Computed values

r2SCAN run on Co7Ge4 (P-6m2) finished: V/N = 12.2 A^3/atom
r2SCAN run on Cs4U3Mo3O20 (P1, triclinic) finished: V/N = 19.2 A^3/atom [experiment: volume = 18.76 Å³/atom (diffraction)]
r2SCAN run on MnAu6Al2 (C2/m, monoclinic) finished: V/N = 16.6 A^3/atom
r2SCAN run on VNiRhGa (I-4m2) finished: V/N = 12.8 A^3/atom